First-principles data

According to PET-MAD-S 1.6 (machine-learned potential), Ag₅AuSn₄Sb₄ (P1̄) has a shear modulus (Hill average) of 15.47 GPa, a Young's modulus (Hill average) of 42.74 GPa, a highest zone-centre vibration of the computed cell of 161.3 cm⁻¹, a Poisson's ratio (Hill average) of 0.381, a longitudinal speed of sound in a polycrystal of 3.111 km/s and a transverse speed of sound in a polycrystal of 1.362 km/s. According to MACE-MPA-0 (machine-learned potential), Sc3RuGa2Al3 (P-62m) has a shear modulus (Hill average) of 56.10 GPa, a Young's modulus (Hill average) of 139.1 GPa, an elastic constant C11 of 150.5 GPa, an elastic constant C12 of 44.51 GPa, an elastic constant C13 of 67.28 GPa and an elastic constant C33 of 143.9 GPa. At the MACE-MPA-0 (machine-learned potential) level, FeRh2Ge (I4/mmm) shows a shear modulus (Hill average) of 69.58 GPa, a Young's modulus (Hill average) of 187.6 GPa, an elastic constant C11 of 255.0 GPa, an elastic constant C12 of 159.3 GPa, an elastic constant C13 of 187.1 GPa and an elastic constant C33 of 284.5 GPa. At the MACE-MPA-0 (machine-learned potential) level, Mn₂Fe (C2/c) shows a shear modulus (Hill average) of 102.3 GPa, a Young's modulus (Hill average) of 270.7 GPa, a Poisson's ratio (Hill average) of 0.323, a longitudinal speed of sound in a polycrystal of 6.734 km/s, a transverse speed of sound in a polycrystal of 3.445 km/s and an elastic Debye temperature of 522.4 K. According to PBEsol, CuIn₂Se₃Cl (Cm) has a shear modulus (Hill average) of 12.67 GPa, a Young's modulus (Hill average) of 32.39 GPa, a Poisson's ratio (Hill average) of 0.279, a longitudinal speed of sound in a polycrystal of 2.877 km/s and a transverse speed of sound in a polycrystal of 1.594 km/s. According to SevenNet-0 (machine-learned potential), MgYAuAg (F4̄3m) has a shear modulus (Hill average) of 13.04 GPa, a Young's modulus (Hill average) of 36.88 GPa, an elastic constant C11 of 83.21 GPa, an elastic constant C12 of 66.51 GPa, an elastic constant C44 of 17.57 GPa and a Poisson's ratio (Hill average) of 0.415. According to MACE-MPA-0 (machine-learned potential), Hf3GeN2 (P63/mmc) has a shear modulus (Hill average) of 91.46 GPa, a Young's modulus (Hill average) of 237.0 GPa, an elastic constant C11 of 301.6 GPa, an elastic constant C12 of 132.3 GPa, an elastic constant C13 of 150.0 GPa and an elastic constant C33 of 274.1 GPa. According to PET-OMat-S (machine-learned potential), TiAlNb₂C₄ (C2/m) has a shear modulus (Hill average) of 164.9 GPa, a Young's modulus (Hill average) of 403.7 GPa, a Poisson's ratio (Hill average) of 0.224, a longitudinal speed of sound in a polycrystal of 8.819 km/s, a transverse speed of sound in a polycrystal of 5.259 km/s and an elastic Debye temperature of 785.4 K. According to MACE-MPA-0 (machine-learned potential), HfNb2TiO8 (Imm2) has a shear modulus (Hill average) of 70.67 GPa, a Young's modulus (Hill average) of 189.0 GPa, a Poisson's ratio (Hill average) of 0.337, a longitudinal speed of sound in a polycrystal of 6.813 km/s, a transverse speed of sound in a polycrystal of 3.376 km/s and an elastic Debye temperature of 492.0 K. At the MACE-MPA-0 (machine-learned potential) level, V₂RuIrRh₈ (C2/m) shows a shear modulus (Hill average) of 144.3 GPa, a Young's modulus (Hill average) of 368.0 GPa, a highest zone-centre vibration of the computed cell of 228.3 cm⁻¹, an energy of mixing from VIrRh4 and VRuRh4 in the Cmmm structure of 1.344 meV/atom, a Poisson's ratio (Hill average) of 0.275 and a longitudinal speed of sound in a polycrystal of 6.217 km/s. At the MACE-MPA-0 (machine-learned potential) level, ordered In₀.₈Al₀.₂P₀.₆Sb₀.₂As₀.₂ (Cm) shows a shear modulus (Hill average) of 26.07 GPa, a Young's modulus (Hill average) of 68.57 GPa, a highest zone-centre vibration of the computed cell of 351.5 cm⁻¹, an energy of mixing from In4AlP3As2 and In4AlP3Sb2 in the Imm2 structure of 2.477 meV/atom, a Poisson's ratio (Hill average) of 0.315 and a Vickers hardness (empirical estimate) of 3.936 GPa. At the MACE-MPA-0 (machine-learned potential) level, V₁₂Ir₃Rh (Fm3̄) shows a shear modulus (Hill average) of 97.96 GPa, a Young's modulus (Hill average) of 255.1 GPa, a highest zone-centre vibration of the computed cell of 211.1 cm⁻¹, an energy of mixing from V3Ir and V3Rh in the Pm-3n structure of -0.669 meV/atom, a Poisson's ratio (Hill average) of 0.302 and a longitudinal speed of sound in a polycrystal of 5.882 km/s. According to PBEsol, Ca₆SeTe₅ (C2/m) has a shear modulus (Hill average) of 26.53 GPa, a Young's modulus (Hill average) of 65.74 GPa, a Poisson's ratio (Hill average) of 0.239, a longitudinal speed of sound in a polycrystal of 4.201 km/s, a transverse speed of sound in a polycrystal of 2.461 km/s and an elastic Debye temperature of 260.8 K. At the SevenNet-0 (machine-learned potential) level, Mg₂Sc₂Ir₄B (I4/mmm) shows a shear modulus (Hill average) of 35.79 GPa, a Young's modulus (Hill average) of 100.5 GPa, an elastic constant C11 of 257.0 GPa, an elastic constant C12 of 114.0 GPa, an elastic constant C13 of 145.7 GPa and an elastic constant C33 of 254.4 GPa. At the PBEsol level, wurtzite InAs (P6₃mc) shows a shear modulus (Hill average) of 25.42 GPa, a Young's modulus (Hill average) of 66.14 GPa, an elastic constant C11 of 92.14 GPa, an elastic constant C12 of 41.77 GPa, an elastic constant C13 of 30.79 GPa and an elastic constant C33 of 107.7 GPa. Measurements on InAs (F-43m) find a shear modulus of 29.5 GPa (isotropic average of measured elastic constants) and a Young's modulus of 74 GPa. According to PET-MAD-S 1.6 (machine-learned potential), K₂MgZrSe₄ (P2/m) has a shear modulus (Hill average) of 25.71 GPa, a Young's modulus (Hill average) of 64.09 GPa, a highest zone-centre vibration of the computed cell of 263.3 cm⁻¹, a Poisson's ratio (Hill average) of 0.246, a longitudinal speed of sound in a polycrystal of 4.348 km/s and a transverse speed of sound in a polycrystal of 2.522 km/s.